Calculated properties

Crystal; Space group; Case; Method; Remark; Result; experimental value
Cu6SnGa; Pmm2; -; r²SCAN; -; density of states N(E) averaged over approximately EF ± 0.2 eV 0.269 states/eV per atom; -
VNbC2; P4/mmm; -; LDA+SOC; -; "density of states N(E) averaged over approximately EF ± 0.2 eV 0.524 states/eV per atom; mean carrier speed at the Fermi energy 4.971 10⁵ m/s"; -
Zr₃AlN; Cmcm, #63; -; LDA; -; density of states N(E) averaged over approximately EF ± 0.2 eV 0.623 states/eV per atom; -
Mo2N; I41/amd; -; WC; -; density of states N(E) averaged over approximately EF ± 0.2 eV 0.717 states/eV per atom; -
BaAu₂PbO₄; C2/m, #12; -; PBE; doubtful; density of states N(E) averaged over approximately EF ± 0.2 eV 0.185 states/eV per atom; -
VS₂; Imma, #74; -; AM05; -; "density of states N(E) averaged over approximately EF ± 0.2 eV 0.429 states/eV per atom; spin polarization around the Fermi energy 58.24 %; highest spin magnetic moment among all atomic sites 0.978 Bohr magnetons"; -
ordered Sn₀.₃₇₅Ge₀.₃₇₅Si₀.₂₅; P3m1, #156; (112̄0) in-plane biaxial strain of +0.5%; r²SCAN; -; density of states N(E) averaged over approximately EF ± 0.2 eV 0.037 states/eV per atom; -
Na₆CS; P6̄m2, #187; -; PBE; -; density of states N(E) averaged over approximately EF ± 0.2 eV 0.226 states/eV per atom; -
Ti₂CoCu; P4/mmm, #123; -; WC; -; "density of states N(E) averaged over approximately EF ± 0.2 eV 1.234 states/eV per atom; spin polarization around the Fermi energy 2.40 %"; -
Ta₃Mn₃Al₂; R3m, #160; in the V₃Mn₃Al₂ lattice; PBEsol; -; "density of states N(E) averaged over approximately EF ± 0.2 eV 0.823 states/eV per atom; highest spin magnetic moment among all atomic sites 0.000 Bohr magnetons"; -
PdAu; R3̄m, #166; -; r²SCAN; doubtful; density of states N(E) averaged over approximately EF ± 0.2 eV 0.578 states/eV per atom; -
CoAgAl; P3m1, #156; -; PBE+D2; -; "density of states N(E) averaged over approximately EF ± 0.2 eV 0.775 states/eV per atom; mean carrier speed at the Fermi energy 2.996 10⁵ m/s; spin polarization around the Fermi energy -51.08 %; highest spin magnetic moment among all atomic sites 1.264 Bohr magnetons"; -
B2 RuAl; Pm-3m; -; LDA; -; "density of states N(E) averaged over approximately EF ± 0.2 eV 0.749 states/eV per atom; mean carrier speed at the Fermi energy 5.836 10⁵ m/s; Hill shear modulus 120.9 GPa; isotropic Young's modulus in the Voigt–Reuss–Hill (VRH) scheme 309.0 GPa; elastic stiffness constant C11 359.0 GPa; elastic stiffness constant C12 168.3 GPa"; shear modulus = 106 GPa (polycrystal, experimental column of Table 8), Young's modulus = 267 GPa (B2)
Zr2Si3C3Sn2; P3m1; -; rev-vdW-DF2; -; density of states N(E) averaged over approximately EF ± 0.2 eV 0.544 states/eV per atom; -
ZrW₃Si₄; Pmm2, #25; -; SCAN; -; density of states N(E) averaged over approximately EF ± 0.2 eV 0.398 states/eV per atom; -
MnFeNi₆; Fm3̄m, #225; -; PBE; -; "density of states N(E) averaged over approximately EF ± 0.2 eV 0.715 states/eV per atom; spin polarization around the Fermi energy -38.34 %; highest spin magnetic moment among all atomic sites 3.228 Bohr magnetons"; -